Measurements on MgTiO3 (R-3) find a band gap of 3.7 eV (geikielite). r²SCAN+rVV10 gives geikielite (MgTiO3) in R-3 a computed band gap of 4.06 eV. DFT-HSE06 predicts that rhombohedral AgF6KPb in R3 has a computed least direct gap of 1.75 eV. DFT-r2SCAN predicts that tetragonal GaNSr in P4/nmm has a volume of 18.7 Å³ per atom. r²SCANh predicts that orthorhombic AgBaBrO2 in Cmcm has a computed band gap of 2.32 eV. DFT-PBE gives monoclinic Ba2BiGdO6 in C2/m a computed least direct gap of 1.87 eV. DFT-r2SCAN predicts that tetragonal FeNb2O6 in P4_2/mnm has an energy of formation of -2.57 eV per atom. When B2O3 (amorphous) is measured, the density is 1.8 g/cm³ (ambient conditions). DFT-HSE06 gives B2O3 in I213 a computed least direct gap of 8.53 eV and a density of 0.53 g/cm³. DFT-PBEsol gives cubic CaZrF6 in Fm-3m (compare: mixture) a volume in PBEsol of 19.26 Å³ per atom and a formation energy in PBEsol of -3.844 eV per atom. In experiments on Fe2O3 (α, corundum, R-3c), the ordered moment is 5 μB (for Fe). In experiments on Fe2O3 (γ (maghemite)), the saturation magnetisation is 0.547 T. r²SCAN+U gives monoclinic Fe2O3 in C2/c a largest atomic moment of 3.96 μB, a magnetisation of 0.53 T and a lead of parallel spins over the best other order of -271 meV per magnetic atom. As measured, CsSmTe3Zn (Cmcm) has a volume of 36.31 Å³/atom (153 K, diffraction). DFT-r2SCAN gives orthorhombic CsSmTe3Zn in Cmcm a volume of 37.8 Å³ per atom. DFT-HSE06 gives rhombohedral Cl3K2NSr2 in R-3m a computed least direct gap of 2.75 eV. r²SCAN+U gives Co3PtO6 in R3 a density of 7.82 g/cm³, an energy above competing phases of 99 meV/atom and a states at Fermi level of 0.23 per eV per atom. DFT-PBE gives ThFeSi in I41md a lead of the best altermagnetic order over the best other of 13.9 meV per magnetic atom, a mean altermagnetic splitting of 0.091 eV, a largest altermagnetic splitting of 0.41 eV and a spin polarisation of a current along its best direction of 21 %. DFT-r2SCAN gives LiN in I-4m2 a density of 1.81 g/cm³, an energy above competing phases of 29 meV/atom, a cohesive energy of 3.54 eV/atom and a states at Fermi level of 0.19 per eV per atom. r²SCAN+rVV10 gives monoclinic Cl6Cs3Sc in P2_1/c an energy of formation of -2.46 eV per atom. r²SCAN+rVV10 predicts that trigonal Br6CdTc in P312 has a net moment of 0.00 μB per atom. When O2Zr (baddeleyite, P21/c) is measured, the formation enthalpy is -1100.6 kJ/mol. DFT-PBE predicts that hexagonal O2Zr in P6_3/mmc has an energy of formation of -3.26 eV per atom. Experimentally, Na3O4V (cubic) has a density of 2.722 g/cm³. DFT-r2SCAN gives tetragonal Na3O4V in I-42m a density of 2.59 g/cm³ and a cohesive energy of 4.73 eV/atom. DFT-r2SCAN predicts that HfZrB4 in P6/mmm has an energy of formation of -1.07 eV per atom. r²SCAN+rVV10 predicts that tetragonal Bi2K2LiY in P-4m2 has a density of 4.66 g/cm³, an energy above competing phases of -18 meV/atom and a cohesive energy of 2.92 eV/atom. DFT-r2SCAN gives rhombohedral O7Ti12 in R-3 a net moment of 0.00 μB per atom. DFT-r2SCAN gives elpasolite F6K2NaSc a computed band gap of 7.92 eV. PBE0 gives Na2Ca2(CO3)3 in Amm2 an energy of formation of -2.16 eV per atom. r²SCAN+rVV10 predicts that trigonal C2ClPTa4 in P-3m1 has a volume of 14.4 Å³ per atom. DFT-PBE gives Tm2PdPt5B2 in P4mm a density of 15.17 g/cm³, an energy above competing phases of 18 meV/atom and a states at Fermi level of 0.19 per eV per atom. r²SCAN+rVV10 predicts that triclinic Ag3Au5S4 in P1 has an energy of formation of -0.07 eV per atom. diffusion Monte Carlo on cohesion (with LDA's fixed nodes) gives anti-Ruddlesden-Popper Ca4OSb2 in I4/mmm a cohesive energy by diffusion Monte Carlo of 3.97 eV per atom. DFT-HSE06 predicts that Na2CdSe2 in C2/m has a volume of 26.6 Å³ per atom. G0W0@r²SCAN gives monoclinic Cl4ITl in C2/c (start: r²SCAN) a least direct gap by G0W0 from r2SCAN of 3.09 eV and an excess of the least direct gap over the band gap by G0W0 from r2SCAN of 0.02 eV. r²SCAN+rVV10 predicts that rhombohedral AsCrO3 in R-3 has a density of 4.52 g/cm³, an energy above competing phases of -4 meV/atom and a cohesive energy of 4.97 eV/atom. DFT-r2SCAN predicts that tetragonal AlCu2ScY in P4_2/mnm has a net moment of 0.00 μB per atom. DFT-r2SCAN gives monoclinic Cl2O11Ti3W2 in P2_1 a volume of 14.9 Å³ per atom.